Simulation summary

In the lab, Cu2Se (fluorite, Fm-3m) shows a band gap of 1.2 eV (300 K, direct, uncertain). DFT-LDA predicts that Cu2Se [Pn-3m, No. 224] has a calculated Eg (direct) of 1.617 eV. GGA-PBEsol predicts that a sheet of HfMoZr2Te8 (remark: doubtful: it includes the strain energy of another functional's geometry) has a ΔEf of -0.58 eV/atom. Experiment gives GaAs (F-43m) a volume of 22.59 Å³/atom (diffraction). GFN1-xTB (tight binding) gives zinc-blende GaAs [F-43m, No. 216] an atomic volume of 24.1 Å3/atom. PET-MAD-S 1.6 (machine-learned potential) gives InAlNSb [R3m, No. 160] ([1-100] axis strained uniaxially by -0.75%) a strain energy of 0.215 meV per atom and a uniaxial stress (tension positive) of -0.480 GPa. MACE-MPA-0 (machine-learned potential) gives KPtS6I [P312, No. 149] an atomic volume of 30.0 Å3/atom. GGA-PBEsol predicts that Na2NbPO6 [R32] has a ΔEf of -1.96 eV/atom. HSE predicts that Sc2InGaO6 [Cm, No. 8] has a calculated VBM–CBM gap of 5.11 eV. PET-OMAD-S (machine-learned potential) gives In6N5P [P3m1, No. 156] ((0001)-plane biaxial strain: -0.8%) an atomic volume of 16.7 Å3/atom.